DFT-LDA run on Nb5Se4 in I4/m finished: density of states within about 0.2 eV of the Fermi energy = 0.574 states/eV per atom
DFT (r2SCAN) run on cubic Co in Fm-3m, no. 225 finished: density of states within about 0.2 eV of the Fermi energy = 0.660 states/eV per atom, mean Fermi velocity ⟨v_F⟩ = 5.401 10⁵ m/s, spin polarization near E_F = -60.76 %, max. atomic spin moment m_s = 1.946 Bohr magnetons; vs experiment: Co (cubic close-packed (fcc), nanocrystalline, Fm-3m): ordered moment 1.8 μB (film, 21.6 nm, for Co, 300 K, SQUID magnetometry)
DFT (PBEsol) run on tetragonal intermetallic CePd2Ga2 in P4/nmm, no. 129, (110) biaxial strain, ε = -1.5% (remark: doubtful: the average over energy may be far from the value at the Fermi level itself, and can even change the other way) finished: density of states within about 0.2 eV of the Fermi energy = 1.597 states/eV per atom
PW91 run on orthorhombic intermetallic PtIr2Al6 in Pmmm, no. 47 finished: density of states within about 0.2 eV of the Fermi energy = 0.394 states/eV per atom
DFT (PBEsol) run on monoclinic ordered Zr0.25Ti0.75Si0.75Ge0.25 in Pm, no. 6, (001) biaxial strain, ε = +3.6% finished: density of states within about 0.2 eV of the Fermi energy = 0.392 states/eV per atom, E(ε) − E(0) = 31.59 meV/atom, average in-plane stress (σ_xx + σ_yy)/2 (tensile > 0) = 8.884 GPa
DFT-LDA run on orthorhombic Ni2AlAs (nickel aluminum arsenide) in Pmn2_1, no. 31, (001) biaxial strain, ε = +0.8% finished: density of states within about 0.2 eV of the Fermi energy = 0.284 states/eV per atom, E(ε) − E(0) = 1.216 meV/atom, average in-plane stress (σ_xx + σ_yy)/2 (tensile > 0) = 1.842 GPa
DFT (r2SCAN) run on AgCuCoSn in F-43m finished: density of states within about 0.2 eV of the Fermi energy = 0.290 states/eV per atom, mean Fermi velocity ⟨v_F⟩ = 7.904 10⁵ m/s, spin polarization near E_F = -13.72 %, max. atomic spin moment m_s = 1.651 Bohr magnetons
DFT (PBEsol) run on Mo2Co in Fm-3m, at 8 GPa finished: density of states within about 0.2 eV of the Fermi energy = 1.226 states/eV per atom
WC run on HfZrN2 in P-6m2, +0.5% uniaxial strain along [1-100] finished: density of states within about 0.2 eV of the Fermi energy = 0.261 states/eV per atom
WC run on cubic Fe in Im-3m, no. 229, bcc starting configuration finished: density of states within about 0.2 eV of the Fermi energy = 0.939 states/eV per atom, mean Fermi velocity ⟨v_F⟩ = 4.387 10⁵ m/s, spin polarization near E_F = 37.16 %, max. atomic spin moment m_s = 2.016 Bohr magnetons; vs experiment: ordered moment 2.22 μB (bcc, for Fe, polarised neutron diffraction)
TPSS run on HfV3 in P4/mmm finished: density of states within about 0.2 eV of the Fermi energy = 1.545 states/eV per atom, mean Fermi velocity ⟨v_F⟩ = 2.901 10⁵ m/s
AM05 run on MnP-type NiGe, (001) biaxial strain, ε = +1.5% finished: density of states within about 0.2 eV of the Fermi energy = 0.299 states/eV per atom